Calculated properties

We ran r2SCAN+U on SrCrF6 [C2/m] and found that its spontaneous magnetization is 0.23 T.

We ran DFT (r2SCAN) on SrEu2(AsO4)2 [R-3m] and found that its spontaneous magnetization is 0.91 T.

When tetragonal W2NpNaO8 [I-4] is calculated with r2SCAN+U, the spontaneous magnetization is 0.29 T.

When tetragonal Ni2FeTi3 [P4/mmm] is calculated with DFT (r2SCAN), the spontaneous magnetization is 0.11 T and the spin polarization at the Fermi level is -13 %.

When monoclinic IrNi8Co2 [C2/m] is calculated with DFT (r2SCAN), the spontaneous magnetization is 1.01 T and the spin polarization at the Fermi level is -68 %.

We ran DFT (r2SCAN) on Heusler PbMnRh2 and found that its spontaneous magnetization is 0.91 T and its spin polarization at the Fermi level is 58 %. Experiment gives it a saturation moment per atom of 1.03 μB (saturation magnetisation).

We ran DFT (r2SCAN) on orthorhombic Pt6PdRh5 [Immm] and found that its spontaneous magnetization is 0.41 T and its spin polarization at the Fermi level is 22 %.

When trigonal IrCrGdO6 [P-31c] is calculated with r2SCAN+U, the spontaneous magnetization is 0.74 T.